We ran MACE-MPA-0 (machine-learned potential) on BaMgAg2As2O8 (space group P-3) and found that its GH is 27.95 GPa, its E_VRH is 74.52 GPa, its c11 is 134.0 GPa, its c12 is 78.04 GPa, its c13 is 45.29 GPa and its c33 is 90.94 GPa.
We ran PET-OMat-S (machine-learned potential) on Ti5W (space group Amm2) and found that its GH is 31.59 GPa, its E_VRH is 87.11 GPa, its Poisson's ratio νH in the Hill approximation is 0.379, its isotropic aggregate VP is 4.841 km/s, its transverse sound velocity vt of the polycrystalline aggregate is 2.140 km/s and its θD^el is 279.8 K.
When Al4NP2As (space group Pm) (on the lattice of Ga4NP2As) is calculated with GFN1-xTB (tight binding), the GH is 32.47 GPa, the E_VRH is 80.77 GPa, the Poisson's ratio νH in the Hill approximation is 0.244, the isotropic aggregate VP is 6.019 km/s, the transverse sound velocity vt of the polycrystalline aggregate is 3.504 km/s and the θD^el is 424.2 K.
We ran MACE-MPA-0 (machine-learned potential) on K2InBiBr6 (space group R3) and found that its GH is 4.96 GPa, its E_VRH is 13.45 GPa, its c11 is 23.94 GPa, its c12 is 13.77 GPa, its c13 is 12.67 GPa and its c33 is 16.65 GPa.
When ZnTe (space group R3m) is calculated with GGA-PBEsol, the GH is 23.87 GPa, the E_VRH is 61.80 GPa, the c11 is 84.72 GPa, the c12 is 36.74 GPa and the c13 is 27.62 GPa. In the lab, ZnTe (F-43m) shows a shear modulus of 23.4 GPa and a Young's modulus of 61.1 GPa.
We ran PET-MAD-S 1.6+D3(BJ) (machine-learned potential) on Ga5C3N (space group P6_3mc) (in the unit cell of Al5C3N) and found that its GH is 113.8 GPa, its E_VRH is 291.6 GPa, its c11 is 382.7 GPa, its c12 is 162.8 GPa, its c13 is 117.7 GPa and its c33 is 430.2 GPa.
We ran rev-vdW-DF2 on CdI2-type HfSe2 and found that its GH is 25.11 GPa, its E_VRH is 60.71 GPa, its relative energy vs. the Pnma polymorph is -200.8 meV atom⁻¹ and its Poisson's ratio νH in the Hill approximation is 0.209.
When Cu4P3S4 (space group P-1) is calculated with PET-OMAD-S (machine-learned potential), the GH is 28.03 GPa, the E_VRH is 71.31 GPa, the Poisson's ratio νH in the Hill approximation is 0.272, the isotropic aggregate VP is 4.701 km/s, the transverse sound velocity vt of the polycrystalline aggregate is 2.631 km/s and the θD^el is 334.4 K.